DFT results

Calculations on Na3AsS4 in Pmn21 with PBEsol yield a calculated direct band gap of 2.215 eV.
Calculations on Ti2Ag3 in I4/mmm with PBEsol+SOC yield a magnetic moment per atom of 0.32 Bohr magnetons per atom.
With MACE-MPA-0 (machine-learned potential), we obtain for orthorhombic Hf3Co2Ru2Si5 in Pmm2, orthorhombic an E_form of -0.57 eV per atom.
With TM, we obtain for NbVBr6 in Fm-3m (at 3 GPa) a density of electronic states g(E) within roughly 0.2 eV on either side of the Fermi level of 0.566 states/eV per atom, a degree of spin polarisation around EF of -62.76 % and a largest atomic spin magnetic moment of 2.383 Bohr magnetons.
With PBE0, we obtain for Sr3HfTiO7 in I4mm (+0.75% biaxial strain in the (110) plane) a calculated direct band gap of 4.312 eV.
With HSE06, we obtain for PrCuO3 in R-3c (+3.38% shear strain between [11-20] and [0001]) (remark: doubtful) a magnetic moment per atom of 0.40 Bohr magnetons per atom.
In experiments on SrZnO2 (Pnma), the volume is 13.90 Å³/atom (diffraction). Calculations on orthorhombic strontium zinc oxide in Cmcm, orthorhombic with PBEsol yield a mean atomic volume of 13.6 A^3/atom.
Calculations on TaPt4S7Se3 in P3m1 (+4.5% shear strain between [1-100] and [0001]) with HSE06+D3(BJ) yield a calculated energy band gap of 0.00 eV.
Calculations on orthorhombic CaAsF in Cmcm, orthorhombic with PBEsol yield an E_form of -2.28 eV per atom.
With mBJ, we obtain for Sr2TeI2 in R-3m an effective mass of electrons of 0.76 m₀.
With HSE06, we obtain for Li2MgSiS4 in I-4 (-2% biaxial strain in the (001) plane) a lattice parameter along the a axis of 5.473 angstrom, a length of lattice vector c of 10.62 angstrom, a ρ of 2.030 g/cc, a nearest-neighbor distance averaged over all atoms of 2.240 angstrom, a shortest Si–X distance (X in the first shell) of 2.126 angstrom and a first-shell Si bond distance (max.) of 2.126 angstrom.
With optB88-vdW, we obtain for tetragonal La2CrRu3P4 in P-4m2, tetragonal a degree of spin polarisation around EF of -9.12 % and a largest atomic spin magnetic moment of 2.606 Bohr magnetons.